{"compound": "intermetallic Li2Au", "space_group": "I4/mcm", "method": "r²SCAN", "volume [Å^3/atom]": 18}
{"compound": "BiGa2N3 (bismuth gallium nitride)", "space_group": "Imm2", "method": "MACE-MPA-0+D3(BJ) (machine-learned potential)", "lowest optical phonon frequency at Γ (imaginary shown as negative) [cm-1]": 84.50}
{"compound": "zinc(II) oxide", "space_group": "F-43m", "experiment": "ZnO (P63mc): Young's modulus 123.6 GPa (single crystal, 298 K); ZnO (hexagonal, P63mc): shear modulus 45 GPa (polycrystal, 293 K)", "method": "LDA", "G_VRH [GPa]": 42.36, "E_Hill [GPa]": 116.9, "total energy per atom referenced to the wurtzite (B4) structure [meV per atom]": 6.36}
{"compound": "Cs2AgYCl6 (cesium silver yttrium chloride)", "space_group": "Fm-3m", "method": "AM05", "volume [Å^3/atom]": 31}
{"compound": "gallium(III) nitride", "space_group": "P-6m2", "method": "rVV10", "remark": "doubtful", "lowest optical phonon frequency at Γ (imaginary shown as negative) [cm-1]": -53.42}
{"compound": "CdZn4Se5", "space_group": "I-4m2", "system": "-2.4% biaxial strain in the (001) plane", "method": "PET-MAD-S 1.6 (machine-learned potential)", "volume [Å^3/atom]": 23}
{"compound": "intermetallic VAl", "space_group": "P-6m2", "system": "+4.5% isotropic strain within the (0001) plane", "method": "PET-OMat-S (machine-learned potential)", "strain energy Es [meV per atom]": 48.00, "mean in-plane stress (negative in compression) [GPa]": 10.46}
{"compound": "WSiC2", "space_group": "P3m1", "system": "at 4 GPa", "method": "GGA-PBEsol", "volume [Å^3/atom]": 11}
{"compound": "H-phase Ti2CS", "system": "at 4 GPa", "experiment": "Ti2CS (P63/mmc) at ambient pressure: volume 12.49 Å³/atom (diffraction)", "method": "revTPSS", "volume [Å^3/atom]": 12}
{"compound": "intermetallic Ru5Pt3Ag2", "space_group": "Cmmm", "method": "r²SCAN", "remark": "doubtful: it includes the strain energy of another functional's geometry", "formation enthalpy [eV/atom]": 0.4}
{"compound": "intermetallic Lu2CoIn3", "space_group": "P63/mmc", "system": "under uniaxial strain of -1.2% in the [0001] direction", "method": "MACE-MPA-0 (machine-learned potential)", "volume [Å^3/atom]": 21}
{"compound": "wurtzite SiGe", "method": "GGA-PBEsol", "harmonic mean of the directional hole effective masses [m_e]": 0.170}
{"compound": "W4S5Te3", "space_group": "Pm", "method": "vdW-DF-cx", "harmonic mean of the directional hole effective masses [m_e]": 0.774}
{"compound": "SnWS4 (tin tungsten sulfide)", "space_group": "P-6m2", "method": "r2SCAN+rVV10", "formation enthalpy [eV/atom]": -0.5}
{"compound": "Cs3MgCl5 (cesium magnesium chloride)", "space_group": "I4/mcm", "method": "GGA-PBE", "volume [Å^3/atom]": 38}
{"compound": "ZrSi2O6", "space_group": "C222", "system": "+4.5% biaxial strain parallel to (001), zero out-of-plane strain", "method": "GGA-PBE", "mean in-plane stress (negative in compression) [GPa]": 8.786}